K1 O2 Sb1 in R-3m by PBEsol → second-order elastic constant C44 35.17 GPa, Hill-averaged Poisson ratio 0.289, longitudinal wave velocity of the polycrystalline aggregate 5.159 km s⁻¹, transverse sound velocity v_t of the polycrystalline aggregate 2.812 km s⁻¹, θ_D^el 367.8 K
Co2 Pt1 Si6 in P-3m1 by PET-OMat-S (machine-learned potential) → second-order elastic constant C44 53.21 GPa
Cu3Au-type TaIr3 by PW91 → second-order elastic constant C44 248.0 GPa, Hill-averaged Poisson ratio 0.244, longitudinal wave velocity of the polycrystalline aggregate 5.327 km s⁻¹, transverse sound velocity v_t of the polycrystalline aggregate 3.098 km s⁻¹, θ_D^el 414.1 K
Cd3 H4 O5 in P-3m1 by MACE-MPA-0+D3(BJ) (machine-learned potential) → second-order elastic constant C44 4.05 GPa, Hill-averaged Poisson ratio 0.343
AlB2P2N in P3m1 by MACE-MPA-0 (machine-learned potential) (remark: doubtful: it relaxed to a cell whose proportions differ from the given one's by over 8%) → second-order elastic constant C44 53.14 GPa, Hill-averaged Poisson ratio 0.364, longitudinal wave velocity of the polycrystalline aggregate 8.248 km s⁻¹, transverse sound velocity v_t of the polycrystalline aggregate 3.818 km s⁻¹, θ_D^el 575.7 K
Ag1 W4 in I4/mmm by PET-OMat-S (machine-learned potential) → second-order elastic constant C44 97.89 GPa, Hill-averaged Poisson ratio 0.344, longitudinal wave velocity of the polycrystalline aggregate 4.309 km s⁻¹, transverse sound velocity v_t of the polycrystalline aggregate 2.104 km s⁻¹, θ_D^el 276.1 K
Ge2 Si2 Ta1 W1 in P4mm by MACE-MPA-0 (machine-learned potential) → second-order elastic constant C44 120.3 GPa, Hill-averaged Poisson ratio 0.217, longitudinal wave velocity of the polycrystalline aggregate 5.665 km s⁻¹, transverse sound velocity v_t of the polycrystalline aggregate 3.406 km s⁻¹, θ_D^el 456.3 K
Ge2 O5 Sn1 Zn1 in P3m1 by rVV10 → second-order elastic constant C44 4.09 GPa, Hill-averaged Poisson ratio 0.377
B1 LaSb by PBE+D4 → second-order elastic constant C44 18.59 GPa
Al2 Ga1 N4 Y1 in P3m1 by PET-OMat-S (machine-learned potential) (remark: doubtful: the cell is unstable against strain in DFT) → second-order elastic constant C44 53.84 GPa, Hill-averaged Poisson ratio 0.280, longitudinal wave velocity of the polycrystalline aggregate 7.510 km s⁻¹, transverse sound velocity v_t of the polycrystalline aggregate 4.152 km s⁻¹, θ_D^el 590.2 K
ordered Sc0.5In0.5N in P4/mmm by SevenNet-0 (machine-learned potential) → second-order elastic constant C44 91.79 GPa
rock-salt LaS in Fm-3m by LDA → second-order elastic constant C44 18.96 GPa, Hill-averaged Poisson ratio 0.316, longitudinal wave velocity of the polycrystalline aggregate 5.080 km s⁻¹, transverse sound velocity v_t of the polycrystalline aggregate 2.634 km s⁻¹, θ_D^el 303.3 K; vs measured: Debye temperature = 276 K (calorimetric, low-temperature specific heat)
wurtzite GaSb in P6_3mc by MACE-MPA-0 (machine-learned potential) → second-order elastic constant C44 23.15 GPa, Hill-averaged Poisson ratio 0.273, empirically estimated Vickers hardness 4.003 GPa, longitudinal wave velocity of the polycrystalline aggregate 3.986 km s⁻¹, transverse sound velocity v_t of the polycrystalline aggregate 2.226 km s⁻¹, θ_D^el 238.2 K; vs measured: GaSb (F-43m): Knoop hardness = 450 kgf/mm², or 4.41 GPa (25 g load, orientation-dependent), longitudinal speed of sound = 4.26 km/s (298 K), transverse speed of sound = 2.52 km/s; GaSb (sphalerite, F-43m): Poisson's ratio = 0.3; GaSb (zincblende, F-43m): Debye temperature = 266 K (300 K)
4H diamond (C) in P63/mmc by CHGNet 0.3.0 (machine-learned potential) → second-order elastic constant C44 186.3 GPa, Hill-averaged Poisson ratio 0.235, empirically estimated Vickers hardness 33.14 GPa, longitudinal wave velocity of the polycrystalline aggregate 13.47 km s⁻¹, transverse sound velocity v_t of the polycrystalline aggregate 7.928 km s⁻¹, θ_D^el 1463 K; vs measured: C (diamond, Fd-3m): Poisson's ratio = 0.07 (CVD), microindentation hardness = 100 GPa, longitudinal speed of sound = 18000 m/s, or 18 km/s (average value), transverse speed of sound = 12300 m/s, Debye temperature = 1850 K (CVD diamond)
Au1 Bi1 In1 Ni3 in P3m1 by PET-OMat-S (machine-learned potential) → second-order elastic constant C44 19.01 GPa, Hill-averaged Poisson ratio 0.404, longitudinal wave velocity of the polycrystalline aggregate 3.499 km s⁻¹, transverse sound velocity v_t of the polycrystalline aggregate 1.402 km s⁻¹, θ_D^el 187.5 K
Cd4 Se5 Sn1 in I4/mmm by PET-OMat-S (machine-learned potential) → second-order elastic constant C44 23.22 GPa, Hill-averaged Poisson ratio 0.288, longitudinal wave velocity of the polycrystalline aggregate 3.732 km s⁻¹, transverse sound velocity v_t of the polycrystalline aggregate 2.035 km s⁻¹, θ_D^el 232.7 K
LiAlTe2 in R-3m by PET-OMat-S (machine-learned potential) → second-order elastic constant C44 14.93 GPa, Hill-averaged Poisson ratio 0.254, longitudinal wave velocity of the polycrystalline aggregate 3.567 km s⁻¹, transverse sound velocity v_t of the polycrystalline aggregate 2.050 km s⁻¹, θ_D^el 232.5 K
Mn2ZrTiO6 in R3 by SevenNet-0 (machine-learned potential) → second-order elastic constant C44 38.64 GPa, Hill-averaged Poisson ratio 0.350, longitudinal wave velocity of the polycrystalline aggregate 6.502 km s⁻¹, transverse sound velocity v_t of the polycrystalline aggregate 3.125 km s⁻¹, θ_D^el 456.8 K
HgBe3S2Se2 in P3m1 by SevenNet-0 (machine-learned potential) → second-order elastic constant C44 24.62 GPa, Hill-averaged Poisson ratio 0.297, longitudinal wave velocity of the polycrystalline aggregate 4.425 km s⁻¹, transverse sound velocity v_t of the polycrystalline aggregate 2.376 km s⁻¹, θ_D^el 297.2 K
Ni1 Si1 Ta1 in F-43m by PBE → second-order elastic constant C44 74.32 GPa, Hill-averaged Poisson ratio 0.331, longitudinal wave velocity of the polycrystalline aggregate 5.374 km s⁻¹, transverse sound velocity v_t of the polycrystalline aggregate 2.703 km s⁻¹, θ_D^el 364.6 K
C3 Hf1 Nb1 Ta1 in P3m1 by MACE-MPA-0 (machine-learned potential) → second-order elastic constant C44 229.1 GPa
Al1 N3 Zr4 in P6_3/mmc by PET-MAD-S 1.6 (machine-learned potential) → second-order elastic constant C44 130.2 GPa
Sn13Si3 in P3m1 by MACE-MPA-0 (machine-learned potential) → second-order elastic constant C44 10.55 GPa
In1 La1 Pb1 Rh2 in I4mm by MACE-MPA-0 (machine-learned potential) → second-order elastic constant C44 11.44 GPa, Hill-averaged Poisson ratio 0.425, longitudinal wave velocity of the polycrystalline aggregate 3.205 km s⁻¹, transverse sound velocity v_t of the polycrystalline aggregate 1.159 km s⁻¹, θ_D^el 136.6 K
B1 In1 N1 P1 in R3m by PET-MAD-S 1.6 (machine-learned potential) → second-order elastic constant C44 29.58 GPa
O8 Ta3 Ti1 in P4/mmm by MACE-MPA-0 (machine-learned potential) → second-order elastic constant C44 16.49 GPa
alpha-Al by LDA → second-order elastic constant C44 38.02 GPa, Hill-averaged Poisson ratio 0.310, longitudinal wave velocity of the polycrystalline aggregate 6.789 km s⁻¹, transverse sound velocity v_t of the polycrystalline aggregate 3.562 km s⁻¹, θ_D^el 474.4 K; vs measured: C44 = 28.5 GPa (fcc), Poisson's ratio = 0.33 (fcc), longitudinal speed of sound = 6.42 km/s (approximate), transverse speed of sound = 3.04 km/s (298 K), Debye temperature = 375 K
Hg1 Pb2 S2 Te1 in P3m1 by PBE+D3(BJ) → second-order elastic constant C44 13.25 GPa, Hill-averaged Poisson ratio 0.378, longitudinal wave velocity of the polycrystalline aggregate 2.213 km s⁻¹, transverse sound velocity v_t of the polycrystalline aggregate 0.980 km s⁻¹, θ_D^el 105.8 K
Co1 Cu1 Ni1 in I4mm by EAM (force field) → second-order elastic constant C44 104.3 GPa, Hill-averaged Poisson ratio 0.304, longitudinal wave velocity of the polycrystalline aggregate 5.316 km s⁻¹, transverse sound velocity v_t of the polycrystalline aggregate 2.821 km s⁻¹, θ_D^el 418.6 K
ordered Sc0.6In0.4N in I4/mmm by PET-MAD-S 1.6 (machine-learned potential) → second-order elastic constant C44 143.1 GPa, Hill-averaged Poisson ratio 0.225, longitudinal wave velocity of the polycrystalline aggregate 7.748 km s⁻¹, transverse sound velocity v_t of the polycrystalline aggregate 4.615 km s⁻¹, θ_D^el 668.0 K
Cd1 Hg1 Se1 Te1 in P3m1 by PET-OMat-S (machine-learned potential) → second-order elastic constant C44 11.91 GPa, Hill-averaged Poisson ratio 0.334, longitudinal wave velocity of the polycrystalline aggregate 2.936 km s⁻¹, transverse sound velocity v_t of the polycrystalline aggregate 1.468 km s⁻¹, θ_D^el 152.2 K
Al1 As6 Ga7 Sb2 in R3 by PET-OMAD-S (machine-learned potential) → second-order elastic constant C44 32.06 GPa, Hill-averaged Poisson ratio 0.259, empirically estimated Vickers hardness 4.893 GPa, longitudinal wave velocity of the polycrystalline aggregate 4.189 km s⁻¹, transverse sound velocity v_t of the polycrystalline aggregate 2.390 km s⁻¹, θ_D^el 281.8 K